First-principles data

magnesium niobium oxide (MgNb2O6) (Pbcn) / r²SCAN / bulk elastic modulus 150 GPa
holmium platinum bromide (Ho2PtBr2) (R-3m) / the RPA on the rivals' mixture (on r2SCAN's orbitals) / RPA energy with respect to decomposition products 48 meV atom⁻¹
iridium fluoride (IrF4) (Fdd2) / r²SCAN / cell volume per atom 12.8 Å^3/atom
KMg5Ga3 (Cmcm) / Meep, on r2SCAN / extinction ratio of the wire-grid polariser at a wavelength of 365 nm 23.8 dB / wire grid polarizer transmission (365 nm) 70 %
CdGeAsP (I212121) / Boltzmann equation in the hybrid HSE06 / relative coherence contribution to the lattice thermal conductivity at room temperature (BTE, HSE06) 0.63 % / lattice thermal conductivity anisotropy ratio κ_max/κ_min at room temperature (BTE, HSE06) 1.11 / lattice thermal conductivity along the least conductive direction at room temperature (BTE, HSE06) 8.78 W/(m·K) / average fractional linewidth Γ/ω at room temperature from the HSE06 phonon BTE 0.96 % / average lattice thermal conductivity at room temperature (HSE06) 9.3 W/(m·K)
intermetallic Sr2CuGa7 (P-4m2) / phonons alone in r2SCAN, at 300 K / electron mean free path λ (300 K) 5.75 nm / phonon contribution to the electrical resistivity at room temperature at the r2SCAN level, with any spin-orbit coupling (SOC) correction included 32.14 μΩ cm
Al3O7P (R3m) / r²SCAN / ε_elec from r2SCAN 2.77
Ca4SmO10B3 (Cm) / r2SCAN+rVV10 / cell volume per atom 12.5 Å^3/atom; vs experimental value: volume = 12.70 Å³/atom (diffraction)
cadmium zinc telluride (Cd2ZnTe3) (Cc), temperature: 900, bands: hse06, carriers: holes, doping: 19 / perturbation theory (r2SCAN) / electronic contribution to the dielectric constant as entered in AMSET 7.6
NbCuSi2 (P4/nmm) / r²SCAN / r2SCAN Drude scattering time τ of electrons at room temperature, including any SOC correction 36.5 fs / r2SCAN Ziman electron-phonon resistivity at 77 K, SOC-corrected where applicable 2.01 μΩ cm / r²SCAN intraband plasma frequency with spin-orbit coupling correction, if any 2.25 eV / relative increase in electron-phonon resistivity with temperature at room temperature in r²SCAN (spin-orbit correction included, if any) 0.429 % per K / maximum-to-minimum directional resistivity ratio from r2SCAN with any spin-orbit coupling correction 1.23 / lowest principal value of ρ_e-ph at room temperature from r2SCAN with any correction for spin-orbit interaction 23.06 μΩ cm
cesium lithium terbium chloride (Cs2LiTbCl6) (Fm-3m) / r²SCAN / D_calc 3.69 g/cm^3 / ΔE vs. competing phases -19 meV atom⁻¹
Cd3Te2Se (Cc), (13-3)-oriented surface / r2SCAN+rVV10 / γ_surf 0.40 J/m²
BaYAgTe3 (Cmcm) / HSE06 / calculated E_g (direct) 1.68 eV
intermetallic Hf2AuAl3 (R-3m), (11-20)-oriented surface / r²SCAN / γ_surf 1.84 J/m²
Sc4CaGe3O13 (P63) / HSE06 / calculated E_g (direct) 5.77 eV / calculated fundamental gap including spin–orbit effects 5.77 eV
Cd4TeS3 (I-42m), (102)-oriented surface / r2SCAN+rVV10 / γ_surf 0.49 J/m²